Relaxed structures from a DFT study of interstitial K in BaTiO3 (P4mm)

They can include metastable forms and reference structures, such as a clean host or a free molecule. Learned potentials proposed many of the starting structures, and made any amorphous part.

A periodic cell (Ba12KO36Ti12, charge +1), relaxed in r2SCAN with forces of up to 0.34 eV/Å left:
61
Lattice="-3.972 -7.944 -4.1134 3.972 -7.944 4.1134 -7.944 3.972 4.1134" pbc="T T T"
K -4.047 -7.932 -2.497
O -1.928 -11.956 -1.985
O -7.932 -5.944 -1.992
Ti -6.033 -5.91 -2.029
O -3.866 -10.088 -1.815
O -6.153 -7.966 -1.772
O -1.836 -7.923 -1.847
O -3.878 -5.791 -1.788
Ba -0.009 -12.014 -0.008
Ba -3.913 -11.945 0
Ba -0.004 -7.947 -0.002
Ba -8.011 -3.962 0.004
Ba -3.957 -3.949 0.033
Ba -0.01 -3.891 -0.011
O -5.902 -9.934 0.072
O -5.963 -5.94 0.144
O -5.937 -1.994 0.108
O -1.921 -9.97 0.175
O -9.989 -5.895 0.192
O -1.907 -5.927 0.157
O -1.862 -1.883 0.209
O -1.861 -14.024 0.257
Ba -3.914 -7.904 0.287
Ti -5.915 -9.889 1.876
Ti -1.965 -9.945 2.008
Ti -9.942 -6.002 2.038
Ti -6.029 -5.936 1.987
Ti -1.966 -5.929 1.996
Ti -9.927 -1.978 2.04
Ti -6.01 -1.981 1.953
O 0.051 -9.985 2.128
O -3.945 -9.928 2.118
O -5.917 -7.977 2.108
O -1.923 -7.973 2.129
O -7.907 -6.003 2.128
O -3.916 -5.964 2.127
O 0.065 -5.937 2.113
O -5.969 -3.982 2.12
O -1.965 -3.981 2.138
O -3.955 -2.044 2.116
Ti -2.079 -1.99 2.057
O -7.895 -1.931 2.095
O -9.866 0.032 2.12
O -5.882 0.002 2.075
O -1.996 -11.93 2.165
Ba -3.983 -4 3.971
Ba -3.97 -7.982 4.08
Ba 0.089 -7.97 4.083
O -1.895 -6.013 4.138
O -5.983 -1.941 4.146
Ba -4.02 0.031 4.127
O -5.984 -6.018 4.157
O -6.026 -10.005 4.296
Ti -1.934 -6.032 5.947
O -3.907 -6.063 6.023
Ti -6.019 -6.041 5.975
Ti -6.013 -1.95 5.959
O -6.012 -3.98 6.054
O -1.864 -4.001 6.058
O -3.932 -1.929 6.053
Ba -3.934 -4.004 7.333

A periodic cell (Ba26KO78Ti26, charge +1), relaxed in r2SCAN with forces of up to 0.12 eV/Å left:
131
Lattice="11.9159 3.972 0 0 11.9159 -4.1134 3.972 0 12.3402" pbc="T T T"
Ti 5.926 9.94 -2.169
Ti 9.899 9.962 -2.176
Ti 1.976 9.9 -2.093
Ti 9.808 13.884 -2.073
O 2.039 7.91 -2.014
O 5.962 7.928 -2.028
O 3.994 9.891 -2.012
O 7.942 9.926 -2.027
O 11.92 9.923 -2.024
O 5.935 11.912 -2.022
O 9.898 11.894 -2.004
O 7.926 13.84 -2.014
O 2.119 11.93 -1.849
O 11.977 13.729 -1.822
Ba 3.959 3.958 -0.054
Ba 7.936 7.933 -0.064
Ba 7.975 3.969 -0.043
Ba 3.979 7.926 -0.041
Ba 11.897 7.889 -0.045
Ba 3.98 11.912 -0.013
Ba 7.91 11.893 -0.027
Ba 11.901 11.881 -0.006
O 5.948 1.986 0.094
O 1.98 5.931 0.089
O 5.962 5.939 0.077
O 2.013 9.899 0.128
O 5.961 9.914 0.087
O 9.924 9.905 0.09
O 9.895 13.863 0.131
O 1.905 1.921 0.161
O 10.017 5.854 0.193
K 11.84 3.965 1.577
Ti 5.901 1.979 1.938
Ti 1.965 5.93 1.927
Ti 5.919 5.934 1.916
Ti 5.964 9.889 1.931
Ti 9.913 9.926 1.924
Ti 1.969 2.02 2.01
Ti 9.83 6.008 2.023
Ti 1.989 9.879 1.956
Ti 9.89 13.889 1.963
O 4 2.029 2.098
O 2.041 3.996 2.102
O 5.984 3.98 2.086
O 3.988 5.951 2.072
O 7.933 6 2.089
O 1.983 7.918 2.087
O 5.957 7.937 2.063
O 9.895 7.938 2.097
O 3.975 9.913 2.098
O 7.944 9.918 2.069
O 11.913 9.893 2.089
O 5.959 11.92 2.087
O 9.922 11.885 2.097
O 11.9 13.883 2.095
O 9.722 3.95 2.319
O 11.965 6.124 2.281
Ba 3.967 11.914 3.92
Ba 3.97 7.911 4.045
Ba 7.951 11.909 4.044
Ba 11.88 11.883 4.046
Ba 3.976 3.984 4.083
Ba 7.894 3.98 4.128
Ba 7.942 7.934 4.065
Ba 11.904 7.974 4.112
O 5.999 9.881 4.13
O 13.851 13.844 4.128
O 5.952 1.995 4.215
O 5.949 5.974 4.224
O 9.901 5.99 4.245
O 9.912 9.925 4.228
O 13.898 9.942 4.226
O 9.918 13.889 4.219
O 2.014 2.025 4.254
Ba 11.906 3.979 4.394
Ti 6.008 9.867 5.945
Ti 13.827 13.838 5.937
O 3.969 9.841 6.022
O 6.051 11.92 6.014
Ti 5.948 1.985 6.057
Ti 5.928 5.958 6.064
Ti 9.886 6.01 6.085
Ti 13.897 5.996 6.082
Ti 13.889 9.933 6.059
Ti 9.922 9.959 6.067
Ti 9.908 13.912 6.057
O 3.98 2.009 6.224
O 7.937 1.984 6.211
O 5.944 4.004 6.208
O 9.913 3.965 6.219
O 13.895 3.975 6.22
O 3.968 6.003 6.211
O 7.94 5.98 6.226
O 11.911 5.981 6.216
O 5.976 7.966 6.206
O 9.916 7.955 6.231
O 13.902 7.982 6.215
O 7.927 9.912 6.2
O 11.904 9.952 6.215
O 9.902 11.916 6.213
O 13.872 11.938 6.211
O 11.919 13.874 6.194
Ba 3.977 11.926 7.301
O 6.004 2.041 8.238
Ba 3.963 4.021 8.173
Ba 7.958 4.011 8.16
Ba 11.876 3.978 8.184
O 13.856 6.018 8.245
Ba 3.948 8.013 8.201
Ba 7.918 7.97 8.198
Ba 11.872 7.986 8.177
Ba 7.874 11.916 8.192
Ba 11.893 11.928 8.188
O 5.949 5.979 8.327
O 9.921 5.97 8.32
O 9.911 9.945 8.321
O 13.893 9.951 8.326
O 5.869 10.01 8.397
O 13.98 13.999 8.43
Ti 6.007 2.068 10.048
O 3.983 2.086 10.128
O 13.809 3.967 10.132
Ti 13.819 6.032 10.055
Ti 5.923 5.986 10.167
Ti 9.88 5.972 10.167
O 7.941 2.013 10.305
O 5.983 3.963 10.299
O 9.95 3.96 10.311
O 7.96 5.936 10.313
O 11.933 5.972 10.305
O 13.881 7.933 10.31

A periodic cell (Ba12KO36Ti12, charge +1), relaxed in r2SCAN with forces of up to 0.22 eV/Å left:
61
Lattice="-3.972 -7.944 -4.1134 3.972 -7.944 4.1134 -7.944 3.972 4.1134" pbc="T T T"
Ti -6.038 -5.992 -2.163
Ti -2.07 -6.028 -2.054
O -1.979 -11.873 -1.984
O -3.963 -9.936 -2.029
O -1.975 -7.962 -1.994
O -5.945 -7.924 -2.035
O -3.934 -5.977 -1.994
O -7.93 -5.948 -2.023
O -1.942 -3.987 -1.962
Ba 0 -11.941 0.007
Ba -3.969 -8.001 -0.04
O -6.041 -5.963 -0.014
O -1.812 -5.969 -0.023
Ba -7.993 -4.018 -0.048
Ba -3.971 -3.971 -0.05
O -2.008 -13.885 0.082
O -1.953 -9.937 0.1
O -9.949 -5.949 0.103
O -1.988 -1.979 0.109
O -5.874 -9.808 0.211
O -5.874 -2.128 0.245
O -3.826 -5.958 1.547
Ti -6.097 -5.99 1.78
Ti -2.003 -5.995 1.815
Ti -1.954 -9.985 1.932
Ti -1.99 -2.009 1.937
Ti -9.999 -5.989 1.956
O -7.921 -5.955 2.02
O -1.967 -11.92 2.087
O -5.938 -11.844 2.141
Ti 1.914 -9.97 2.083
Ti -5.905 -9.882 2.095
O -1.984 -7.91 2.12
Ti 1.894 -5.957 2.067
O 0.035 -5.925 2.102
O -1.985 -3.948 2.119
Ti -5.914 -2.155 2.098
O -5.945 0.026 2.133
O -3.912 -9.944 2.158
O -7.848 -9.799 2.187
O 2.017 -7.874 2.165
O -5.803 -7.812 2.231
O -7.816 -2.124 2.167
O -3.912 -1.954 2.17
O -0.062 -9.901 2.255
O -5.788 -4.094 2.254
K -4.268 -5.976 3.687
Ba -0.058 -7.945 4.124
Ba -7.932 -3.999 4.122
Ba -0.045 -3.966 4.114
Ba -7.914 -0.011 4.085
Ba -4.021 0.016 4.074
O -5.932 -9.954 4.257
Ba -3.829 -8.481 4.316
O -1.968 -5.936 4.26
Ba -3.841 -3.464 4.335
O -5.933 -1.955 4.258
O -6.325 -5.963 4.447
Ti -2.046 -5.999 6.086
O -3.983 -5.933 6.183
Ba -3.979 -3.953 8.21

A periodic cell (Ba12KO36Ti12, charge +1), relaxed in r2SCAN with forces of up to 0.18 eV/Å left:
61
Lattice="-3.972 -7.944 -4.1134 3.972 -7.944 4.1134 -7.944 3.972 4.1134" pbc="T T T"
Ti -6.003 -5.984 -2.089
O -3.982 -9.917 -2.014
O -5.963 -7.956 -2.02
O -2.033 -7.948 -1.999
O -7.903 -5.973 -1.961
O -3.938 -5.936 -2.001
O -1.935 -3.996 -1.973
O -1.967 -11.822 -1.819
Ba 0 -15.857 0.013
Ba -3.952 -11.887 0.048
Ba 0 -11.839 0.042
Ba -7.932 -7.961 0.011
Ba -4.029 -7.96 -0.01
O -5.932 -6.097 0.014
Ba -8.013 -3.961 0.031
Ba -0.033 -3.977 0.007
Ba -3.936 -3.947 -0.037
Ba -0.579 -7.995 0.135
O -9.922 -6.013 0.121
O -2.004 -1.962 0.128
O -1.973 -13.863 0.16
O -2.084 -9.958 0.204
O -5.89 -9.87 0.206
O -2.043 -5.902 0.167
O -5.932 -4.051 1.589
Ti -5.994 -5.902 1.833
Ti -5.968 -1.841 1.811
Ti -9.985 -5.968 1.968
Ti -2.074 -5.926 2.036
Ti -1.998 -1.971 1.954
Ti -9.99 -1.923 1.986
Ti -2.093 -9.998 2.087
O 0.017 -9.895 2.14
Ti -5.976 -9.798 2.096
O 2.015 -7.902 2.122
O -7.916 -5.911 2.125
Ti 1.932 -5.847 2.115
O -5.932 -0.002 2.089
O -5.893 -11.951 2.206
O -1.996 -11.899 2.197
O -7.87 -9.898 2.203
O -3.96 -9.911 2.21
O -5.923 -7.92 2.151
O -2.058 -7.861 2.179
O -3.978 -5.871 2.178
O 0.008 -5.922 2.172
O -1.946 -3.927 2.15
O -7.828 -2.066 2.198
O -4.02 -2.043 2.174
K -6.001 -3.706 3.76
O -1.982 -9.798 4.131
Ba 0.011 -7.881 4.084
Ba -4.013 -7.837 4.134
O -5.922 -9.887 4.253
O -5.959 -5.974 4.303
O -1.931 -5.964 4.296
Ba -3.448 -3.95 4.293
O -5.932 -1.617 4.46
Ti -5.998 -5.873 6.117
Ti -1.986 -5.943 6.192
O -3.922 -5.94 6.274

A periodic cell (Ba12KO36Ti12, charge +1), relaxed in HSE06 with forces of up to 0.21 eV/Å left:
61
Lattice="-3.972 -7.944 -4.1134 3.972 -7.944 4.1134 -7.944 3.972 4.1134" pbc="T T T"
K -4.05 -7.93 -2.535
O -1.918 -11.964 -1.986
O -7.937 -5.938 -1.984
Ti -6.059 -5.902 -2.035
O -3.834 -10.08 -1.799
O -6.15 -7.969 -1.759
O -1.838 -7.919 -1.831
O -3.854 -5.799 -1.764
Ba -3.918 -11.94 -0.019
Ba -8.031 -3.957 -0.003
Ba -3.965 -3.954 0.021
Ba -0.022 -3.873 -0.022
O -5.894 -9.929 0.08
O -5.939 -1.996 0.137
O -1.911 -9.983 0.203
O -9.985 -5.899 0.227
O -5.968 -5.94 0.167
O -1.893 -5.92 0.188
O -1.866 -14.02 0.301
Ba -3.907 -7.89 0.277
O -1.865 -1.881 0.252
Ti -5.916 -9.886 1.841
Ti -6.029 -1.98 1.938
Ti -1.973 -9.942 1.986
Ti -9.946 -6.007 2.026
Ti -6.046 -5.931 1.969
Ti -1.969 -5.918 1.983
Ti -9.934 -1.977 2.032
O 0.059 -9.99 2.132
O -3.943 -9.926 2.114
O -5.906 -7.984 2.098
O -1.923 -7.982 2.125
O -7.894 -6.011 2.136
O -3.899 -5.97 2.132
O 0.08 -5.939 2.117
O -5.967 -3.984 2.127
O -3.953 -2.049 2.126
Ti -2.107 -1.982 2.053
O -7.885 -1.925 2.105
O -9.861 0.043 2.127
O -5.874 0.009 2.071
O -2 -11.934 2.178
O -1.964 -3.98 2.153
Ba -3.991 -4.006 3.946
Ba -7.958 -8.064 4.09
Ba -3.974 -7.983 4.072
Ba 0.095 -7.974 4.063
O -1.881 -6.021 4.15
Ba -7.952 -3.976 4.1
Ba -4.021 0.03 4.112
O -5.989 -6.032 4.171
O -5.989 -1.931 4.161
O -6.025 -10 4.338
Ti -6.036 -6.052 5.947
Ti -1.937 -6.045 5.919
Ti -6.023 -1.943 5.932
O -3.893 -6.048 6.02
O -6.002 -3.981 6.049
O -1.874 -3.997 6.056
O -3.919 -1.939 6.053
Ba -3.933 -4.005 7.292

A periodic cell (Ba12KO36Ti12, net moment 1 μB), relaxed in HSE06 with forces of up to 0.10 eV/Å left:
61
Lattice="-3.972 -7.944 -4.1134 3.972 -7.944 4.1134 -7.944 3.972 4.1134" pbc="T T T"
K -4.076 -7.884 -2.496
O -1.927 -11.956 -1.985
Ti -5.996 -5.918 -2.033
O -3.858 -10.071 -1.816
O -1.843 -7.948 -1.845
O -3.808 -5.756 -1.779
Ba -3.906 -11.95 -0.004
Ba -8.012 -3.957 -0.014
Ba -3.946 -3.949 0.026
O -5.899 -9.938 0.083
O -5.968 -5.949 0.139
O -5.941 -1.983 0.14
O -1.863 -14.012 0.224
O -1.912 -9.964 0.186
O -9.992 -5.897 0.218
O -1.888 -5.921 0.183
O -1.885 -1.919 0.237
Ba -3.885 -7.908 0.303
Ti -5.898 -9.901 1.845
Ti -6.006 -1.982 1.943
O -5.861 -11.907 1.954
Ti -1.937 -9.99 1.988
Ti -9.948 -5.978 2.024
Ti -6.033 -5.942 1.957
Ti -1.948 -5.939 1.991
Ti -9.915 -1.955 2.028
Ti -2.099 -1.984 2.049
O 0.067 -9.964 2.131
O -3.965 -9.897 2.113
O -5.923 -7.973 2.094
O -1.926 -7.931 2.131
O -7.901 -6.013 2.115
O -3.932 -5.966 2.119
O 0.074 -5.936 2.126
O -5.984 -4 2.116
O -3.993 -2.09 2.13
O -7.889 -1.949 2.115
O -9.844 0.043 2.11
O -5.918 -0.01 2.084
O -4.052 1.987 2.134
O -1.994 -11.831 2.181
O -1.97 -4.006 2.169
O -2.225 -0.126 2.318
Ba -3.987 -4.016 3.956
Ba -7.952 -8.057 4.079
Ba -3.955 -7.971 4.071
Ba 0.107 -7.965 4.063
Ba -7.942 -3.973 4.106
Ba -4.023 0.018 4.114
Ba -7.955 0.087 4.099
O -5.995 -6.028 4.157
O -1.897 -6.017 4.158
O -5.986 -1.938 4.185
O -6.009 -10 4.33
Ti -6.003 -6.045 5.939
Ti -1.889 -6.048 5.941
O -3.947 -6.039 6.029
Ti -6.006 -1.936 5.971
O -5.997 -3.986 6.054
O -3.933 -1.935 6.065
Ba -3.936 -4.014 7.329

A periodic cell (Ba12KO36Ti12, charge +1), relaxed in DD-RSH-CAM with forces of up to 0.16 eV/Å left:
61
Lattice="-3.972 -7.944 -4.1134 3.972 -7.944 4.1134 -7.944 3.972 4.1134" pbc="T T T"
K -4.059 -7.93 -2.537
O -7.948 -5.931 -1.981
Ti -6.081 -5.895 -2.013
O -3.81 -10.079 -1.79
O -1.838 -7.916 -1.829
O -3.835 -5.799 -1.754
O -6.162 -7.97 -1.748
Ba -3.914 -11.936 -0.015
Ba -0.017 -7.945 -0.012
Ba -3.964 -3.956 0.021
Ba -8.042 -3.948 0
Ba -0.021 -3.861 -0.018
O -5.892 -9.931 0.063
O -5.943 -1.999 0.141
O -1.905 -9.992 0.213
O -5.976 -5.934 0.169
O -1.885 -5.917 0.2
O -1.873 -14.011 0.34
Ba -3.899 -7.883 0.275
O -9.975 -5.907 0.25
O -1.873 -1.884 0.288
Ti -5.916 -9.883 1.818
Ti -6.034 -1.979 1.936
Ti -1.976 -9.944 1.987
Ti -9.943 -6.006 2.038
Ti -6.059 -5.928 1.968
Ti -1.968 -5.908 1.989
Ti -9.932 -1.976 2.047
O 0.065 -9.988 2.121
O -3.947 -9.927 2.096
O -9.857 -8.005 2.125
O -5.905 -7.991 2.079
O -1.927 -7.994 2.116
O -7.886 -6.009 2.137
O -3.886 -5.972 2.123
O 0.091 -5.94 2.108
O -5.968 -3.99 2.123
O -3.957 -2.053 2.131
Ti -2.128 -1.978 2.072
O -7.878 -1.927 2.104
O -5.878 0.014 2.053
O -9.854 0.056 2.122
O -2.004 -11.934 2.191
O -1.963 -3.984 2.163
Ba -3.997 -4.015 3.942
Ba -7.957 -8.077 4.092
Ba -3.975 -7.988 4.061
Ba 0.101 -7.975 4.054
O -1.869 -6.026 4.135
O -5.99 -1.929 4.145
Ba -4.024 0.033 4.117
O -5.991 -6.038 4.152
O -6.015 -9.993 4.363
Ti -6.045 -6.056 5.922
Ti -1.934 -6.051 5.898
Ti -6.027 -1.937 5.908
O -3.881 -6.043 6.01
O -5.997 -3.982 6.039
O -3.913 -1.945 6.048
O -1.883 -3.993 6.052
Ba -3.936 -4.008 7.302

A periodic cell (Ba12KO36Ti12, net moment 1 μB), relaxed in DD-RSH-CAM with forces of up to 0.28 eV/Å left:
61
Lattice="-3.972 -7.944 -4.1134 3.972 -7.944 4.1134 -7.944 3.972 4.1134" pbc="T T T"
K -4.107 -7.871 -2.474
O -1.925 -11.963 -1.984
Ti -6.012 -5.909 -2.019
O -1.853 -7.944 -1.856
O -3.836 -10.062 -1.818
O -3.782 -5.747 -1.785
Ba -3.912 -11.943 -0.012
Ba -8.018 -3.954 -0.018
Ba -3.941 -3.953 0.022
Ba -0.022 -3.886 -0.009
O -5.902 -9.946 0.079
O -5.967 -5.948 0.128
O -5.94 -1.983 0.149
O -1.863 -14.011 0.229
O -1.906 -9.959 0.188
O -9.986 -5.907 0.23
O -1.881 -5.923 0.193
Ba -3.874 -7.908 0.313
O -1.896 -1.932 0.264
Ti -5.906 -9.904 1.832
Ti -6.011 -1.981 1.939
O -5.869 -11.902 1.954
Ti -1.931 -9.985 1.981
O -7.892 -9.888 1.963
Ti -9.952 -5.968 2.028
Ti -6.038 -5.938 1.952
Ti -1.949 -5.933 1.996
Ti -9.91 -1.951 2.029
O 0.067 -9.967 2.121
O -3.962 -9.897 2.102
O -5.92 -7.973 2.078
O -1.925 -7.932 2.13
O -7.889 -6.009 2.109
O -3.922 -5.968 2.112
O 0.084 -5.941 2.13
O -5.983 -4.006 2.106
O -3.997 -2.102 2.131
O -7.878 -1.952 2.119
Ti -2.128 -1.984 2.061
O -5.922 -0.008 2.08
O -9.836 0.051 2.103
O -4.072 1.992 2.129
O -1.993 -11.812 2.179
O -1.966 -4.015 2.176
O -2.253 -0.15 2.313
Ba -3.995 -4.021 3.959
Ba -7.945 -8.06 4.073
Ba -3.957 -7.973 4.062
Ba 0.109 -7.962 4.052
O -5.989 -6.026 4.149
Ba -7.941 -3.967 4.103
Ba -4.027 0.019 4.118
O -1.902 -6.018 4.157
O -5.98 -1.941 4.201
O -5.991 -9.991 4.341
Ti -1.897 -6.055 5.928
Ti -5.995 -6.042 5.923
O -3.95 -6.03 6.032
Ti -6.006 -1.937 5.98
O -5.985 -4 6.062
Ba -3.93 -4.017 7.34
